DFT results

MnNbI6 (space group P312) | r2SCAN+U+rVV10 | magnetic moment 0.75 Bohr magnetons per atom
Fe2 Li5 O9 Si2 (space group P1̄) | r2SCAN+U | magnetic moment 0.00 Bohr magnetons per atom
As1 Tl1 Y2 (space group P6₃/mmc) | BEEF-vdW | theoretical density 6.73 g/cm3 | D(EF) 0.65 per eV per atom
C1 Mg2 O4 (space group Fd3̄m) | DD-r2SCANH | DD-r2SCANH minimum direct gap minus fundamental gap 0.07 eV
Ag2 Fe1 O2 (space group P3̄m1) | r2SCAN meta-GGA | theoretical density 7.55 g/cm3 | ΔE vs. competing phases 27 meV per atom | atomisation energy per atom 4.09 eV/atom | D(EF) 0.23 per eV per atom
Fe1 O6 Rh2 (space group P4₂/mnm) | r2SCAN+U | ΔEf -1.13 eV/atom
manganese dibromide (space group P2/m) | r2SCAN+rVV10 | largest local moment 4.47 Bohr magnetons | net magnetization 0.38 T | FM stabilisation energy against the most favourable competing order -41 meV per magnetic atom; vs measured: MnBr2 (trigonal, P-3m1): ordered moment = 5 μB (for Mn, 1.35 K)
Cu1 Hg2 In1 Se4 (space group Cm) | r2SCAN+rVV10 | magnetic moment 0.00 Bohr magnetons per atom
NaNi2BeAs (space group P4/nmm) | r2SCAN+rVV10 | theoretical density 5.49 g/cm3 | ΔE vs. competing phases 48 meV per atom | atomisation energy per atom 3.97 eV/atom | D(EF) 0.43 per eV per atom
bismuth trioxide (space group Cm) | r2SCAN+rVV10 | calculated Eg 2.23 eV; vs measured: Bi2O3 (phase not stated): band gap = 2.8 eV (n-type electrode)
witherite (barium carbonate) | HSE06 hybrid DFT | calculated minimum direct energy gap 6.29 eV | theoretical density 4.25 g/cm3 | ΔE vs. competing phases -400 meV per atom; vs measured: density = 4.2865 g/cm³ (witherite)
Cu2 Na1 O2 (space group Pnma) | r2SCAN meta-GGA | theoretical density 5.12 g/cm3 | ΔE vs. competing phases -34 meV per atom | atomisation energy per atom 3.91 eV/atom
As2 In1 K2 Na1 (space group Ibam) | PBEsol, at 300 K with vibrations | vibrationally corrected PBEsol equilibrium volume at 300 K 29.56 Å³ per atom; vs measured: volume = 29.26 Å³/atom (diffraction)
Ra3Ag2O4Br2 (space group I4/mmm) | rev-vdW-DF2 | magnetic moment 0.00 Bohr magnetons per atom
Li2 Mn1 O4 V1 (space group Pc) | r2SCAN+U | calculated minimum direct energy gap 1.18 eV
Cr2RhVS6 (space group R-3) | r2SCAN+rVV10 | ΔEf -0.99 eV/atom
B1 Ca3 N3 (space group P4/mmm) | HSE06 hybrid DFT | calculated minimum direct energy gap 1.34 eV
B2 TiRu (space group Pm-3m) | DFT (PBE) | magnetic moment 0.00 Bohr magnetons per atom
AsF (space group P21/m) | HSE06 hybrid DFT | calculated Eg 0.00 eV
thallous chloride (space group P6₃/mmc) | HSE06 hybrid DFT | calculated Eg 3.12 eV; vs measured: TlCl (Pm-3m): band gap = 3.22 eV (indirect)
tricesium arsenide (space group P6₃/mmc) | r2SCAN+rVV10 | magnetic moment 0.00 Bohr magnetons per atom
Mo3 Pu2 Si4 (space group P2₁/c) | r2SCAN meta-GGA | theoretical density 9.69 g/cm3 | ΔE vs. competing phases -28 meV per atom | atomisation energy per atom 5.23 eV/atom | D(EF) 0.78 per eV per atom
Co1 Cs1 O3 (space group P6₃/mmc) | r2SCAN+U (remark: the magnetic order is undecided) | magnetic moment 0.40 Bohr magnetons per atom
LiFeF4 (space group P-421m) | r2SCAN+U | theoretical density 3.56 g/cm3 | ΔE vs. competing phases 0 meV per atom